GFN1-xTB (tight binding) gives Ge [Im-3m] a cell volume per atom of 18 Å³ per atom. In experiments on Ge (Fd-3m), the volume is 22.64 Å³/atom (298 K, diffraction).
r²SCAN predicts that V4SiSe8 [F-43m] has a cell volume per atom of 21 Å³ per atom.
SOGGA predicts that Zr2PdSi2 [Immm, #71] has a cell volume per atom of 17 Å³ per atom.
r²SCAN predicts that Ca2IrGaO6 [C2/m, #12] (+0.75% equibiaxial strain in (010)) has a cell volume per atom of 11 Å³ per atom.
GGA-PBEsol gives La2IrGe [P21/m, #11] a cell volume per atom of 25 Å³ per atom.
r²SCAN gives Pb3Hg2ZnTe6 [Cm, #8] a cell volume per atom of 36 Å³ per atom.
MACE-MPA-0 (machine-learned potential) gives Mn4CdGaC2 [P-6m2] a cell volume per atom of 12 Å³ per atom.
r2SCAN+SOC gives Fr4MgP2 [R-3m, #166] a cell volume per atom of 48 Å³ per atom.
PET-OMat-S (machine-learned potential) gives Ti3Si [Pm-3n, #223] a cell volume per atom of 16 Å³ per atom.
PET-OMat-S (machine-learned potential) predicts that gadolinium trihydride [P63/mmc, #194] (+2% equibiaxial strain in (0001)) has a cell volume per atom of 10 Å³ per atom. As measured, unstrained GdH3 (P-3c1) has a volume of 10.13 Å³/atom (diffraction).
r²SCAN predicts that Pb2ZnHgTe4 [P2/m, #10] (at p = 1.5 GPa) has a cell volume per atom of 29 Å³ per atom.
r2SCAN+D3(BJ) gives TeAs2 [P-3m1, #164] (at p = 1 GPa) a cell volume per atom of 24 Å³ per atom.
GGA-PBEsol predicts that Mn3FePt2Ni6 [Pmm2, #25] has a cell volume per atom of 12 Å³ per atom.
HSE predicts that MgZnHg4S2Se4 [Cm, #8] has a cell volume per atom of 27 Å³ per atom.
GGA-PBEsol predicts that Ti2Nb2MoNi [P4mm] (-3% biaxial strain in the (110) plane) has a cell volume per atom of 15 Å³ per atom.
MACE-MPA-0 (machine-learned potential) predicts that monoclinic FeNbO4 [P2/c] (-1% biaxial strain in the (001) plane) has a cell volume per atom of 11 Å³ per atom. As measured, unstrained FeNbO4 (P2/c) has a volume of 10.82 Å³/atom (diffraction).